DFT results

Within HSE06, BaPbUCoO6 [F-43m] is found to have a magnetic moment per atom of 0.30 μB/atom.

The point defect Cu_Ni (site 3 of 4) in Ni4CoFe3 [R3m, #160] (with 25% copper) was studied in PBEsol, where its DOS near E_F (about ±0.4 eV) equals 1.190 states/eV per atom, its spin polarisation near the Fermi level equals -17.27 %, its net spin magnetization integrated over the cell equals 9.496 μ_B and its largest atomic spin magnetic moment equals 2.491 μ_B.

Hf substituting for Sc in ScNiZn4 [Pmma] (1 in 4) was studied in r2SCAN, where its a equals 6.863 angstrom, its lattice constant b equals 3.997 angstrom, its c equals 6.507 angstrom, its average distance from the impurity site to its closest neighbour equals 2.486 angstrom and its relative change in mean atomic volume equals -0.798 %.

Within MVS, Pd4Cr [I4/m, #87] (remark: not the ground state) is found to have a magnetic moment per atom of 0.73 μB/atom.

Experimentally, BiYO3 (defective fluorite-type cubic, Fm-3m) has a smallest direct gap of 3.6 eV (film, spectroscopic ellipsometry and optical transmission). A (0001)-oriented surface of BiYO3 [R-3, #148] (thickness t = 9.8 Å) was studied in HSE06, where its calculated band gap equals 3.87 eV.

Within HSE06, a (1 0 1)-oriented surface of CuNb2 [I4/mcm, #140] (thickness t = 13.3 Å) is found to have a WF of 3.98 eV.

The point defect Si_Fe in alpha′-FeCo (1 out of 16) was studied in SevenNet-l3i5 (machine-learned potential), where its substitutional energy equals -1.83 eV.

The point defect Va_Mg⁰ in GaVMgO4 [Imma, #74] (28 atoms per supercell) was studied in r2SCAN, where its DOS near E_F (about ±0.4 eV) equals 0.203 states/eV per atom, its spin polarisation near the Fermi level equals 99.98 %, its net spin magnetization integrated over the cell equals 6 μ_B and its largest atomic spin magnetic moment equals 1.213 μ_B.